- Nb7Mn6C8 [P6/m, hexagonal]: DFT (PBE) lattice parameter a 9.608 Å, cell parameter along the c axis 3.014 Å
- actinium dihydride [Fm-3m, cubic], uniaxial strain ε = -0.75% along [111]: WC density of electronic states g(E) within roughly 0.2 eV on either side of the Fermi level 0.308 states/eV per atom, mean carrier speed at the Fermi energy 5.599 10⁵ m/s
- quartz-type germanium oxide: HSEsol calculated direct gap E_g,dir 5.312 eV [observed: band gap 6.6 eV (hexagonal, quartz type)]
- SnHfSi2S8 [Pmmm, orthorhombic]: SevenNet-0 (machine-learned potential) E_f -0.48 eV atom⁻¹
- Co2Ni2GeSi3 [Pm], -1% uniaxial strain along [001]: DFT (PBE) density of electronic states g(E) within roughly 0.2 eV on either side of the Fermi level 0.342 states/eV per atom
- AlB2-type CaGa2: DFT (r2SCAN) density of electronic states g(E) within roughly 0.2 eV on either side of the Fermi level 0.431 states/eV per atom, mean carrier speed at the Fermi energy 5.970 10⁵ m/s
- 1T-niobium(IV) telluride [P-3m1, trigonal]: r2SCAN+rVV10 cell volume per atom 27.2 A^3/atom [observed: NbTe2 (C2/m): volume 26.20 Å³/atom (diffraction)]
- BaI2 [P-3m1]: HSE06@PBE calculated direct gap E_g,dir 4.794 eV
- FeNiTe2 [P-3m1, trigonal], -3% biaxial strain parallel to (10-10): DFT (PBEsol) density of electronic states g(E) within roughly 0.2 eV on either side of the Fermi level 0.902 states/eV per atom, mean carrier speed at the Fermi energy 3.167 10⁵ m/s, E_strain 22.01 meV atom⁻¹, half-trace of the in-plane stress tensor (compression negative) -7.018 GPa
- Au3Ag2In2Sn2 [Imm2]: DFT (PBE) cell volume per atom 23.7 A^3/atom
- hexagonal diamond (carbon): GW (G₀W₀@PBE) calculated direct gap E_g,dir 6.646 eV [observed: C (diamond, Fd-3m): smallest direct gap 7.3 eV]
- boron monoarsenide [P6_3mc, hexagonal], lattice parameters set to BP values: DFT-LDA bulk modulus 271 GPa [observed: unstrained BAs (cubic, F-43m): bulk modulus 142 GPa (single crystal)]
- w-BN [P63mc]: DFT (r2SCAN) E_f -1.34 eV atom⁻¹ [observed: formation enthalpy -262 kJ/mol, or -1.36 eV/atom (w-BN (wurtzitic), 298 K, derived from measured w-BN to h-BN transformation enthalpy, differential scanning calorimetry)]
- ZrTi3Si3Ge [Pm]: DFT-LDA density of electronic states g(E) within roughly 0.2 eV on either side of the Fermi level 0.297 states/eV per atom
- wurtzite MgO [P63mc]: DFT (PBEsol) cell volume per atom 11.9 A^3/atom [observed: MgO (Fm-3m): volume 9.44 Å³/atom (diffraction)]
- RuRh [P2/m, monoclinic], +0.75% biaxial strain parallel to (010): PET-OMAD-S (machine-learned potential) cell volume per atom 13.5 A^3/atom
- ordered Sn0.25Ge0.75 [P-6m2, hexagonal], +2% biaxial strain parallel to (0001): DFT (r2SCAN) lattice strain perpendicular to the (0001) planes -0.730 %
- CoAgAl [P3m1, trigonal], +1.6% biaxial strain parallel to (0001): DFT (PBE) lattice strain perpendicular to the (0001) planes -1.226 %
- ordered Ga1.5Al0.5O3 [R3, rhombohedral]: DFT-LDA cell volume per atom 9.4 A^3/atom
- Zn3PbTe4 [P63mc]: DFT (r2SCAN) E_f -0.43 eV atom⁻¹
- CdAl2SnO6 [P-3m1, trigonal], -0.75% biaxial strain parallel to (0001): rev-vdW-DF2 cell volume per atom 11.8 A^3/atom
- CaCu5-type YCo5: AM05 density of electronic states g(E) within roughly 0.2 eV on either side of the Fermi level 1.596 states/eV per atom, spin polarisation in the vicinity of the Fermi level -76.25 %, largest single-site spin moment (m_max) 1.450 Bohr magnetons [observed: ordered moment 1.74 μB (CaCu5 type, for Co, neutron diffraction)]
- θ-tantalum mononitride, -1.5% biaxial strain parallel to (0001): SCAN calculated energy gap 0.00 eV [observed: unstrained TaN (ε, hexagonal, P-62m): band gap 0 eV (a metal, no gap)]
- thortveitite-type magnesium diarsenate: DFT (PBEsol) hole effective mass (harmonic mean over directions) 1.325 m_0